compound & space group & method & result & experiment \\
\hline
NaB3 & P4/mbm & HSE06 & magnetic moment per atom 0.0 Bohr magnetons per atom & - \\
CsCd2Cl5 & Cmcm & HSE06 & calculated min. direct gap 4.37 eV & - \\
Hf3N & R-3c & r2SCAN & ρ 13.19 g/cm3; energy relative to the most stable decomposition products 23 meV per atom; cohesive energy 7.06 eV per atom; density of states at the Fermi energy 0.65 per eV per atom & - \\
(100)-oriented Co11TiSm surface & Imm2 & r2SCAN & work function 4.0 eV & - \\
Nb3Si2 & P4/mbm & r2SCAN & mean atomic volume 16 Å3/atom & - \\
AgY4S2 & R-3m & r2SCAN & ρ 5.06 g/cm3; energy relative to the most stable decomposition products 98 meV per atom; cohesive energy 4.92 eV per atom; density of states at the Fermi energy 0.76 per eV per atom & - \\
Ni2SiP & Pbca & r2SCAN & magnetic moment per atom 0.0 Bohr magnetons per atom & - \\
C8F8 & I41/a & r2SCAN+rVV10 & mean atomic volume 12 Å3/atom & volume = 12.62 Å³/atom (125 K, diffraction) \\